DFT results

PET-OMat-S (machine-learned potential) gives NdMn2Si2 (I4/mmm, #139) (uniaxial strain ∥ [001]: -2%) a V/N of 16.4 Å³/atom. Experiment gives unstrained NdMn2Si2 (I4/mmm) a volume of 16.98 Å³/atom (diffraction).
DFT-LDA gives hexagonal diamond Si (P63/mmc) (+2.4% uniaxial strain along [0001], other dimensions held) an average electron effective mass of 0.27 m₀. Experiment gives unstrained Si (phase not stated) an electron mass of 0.19 m_e (light electrons (smaller of two masses)).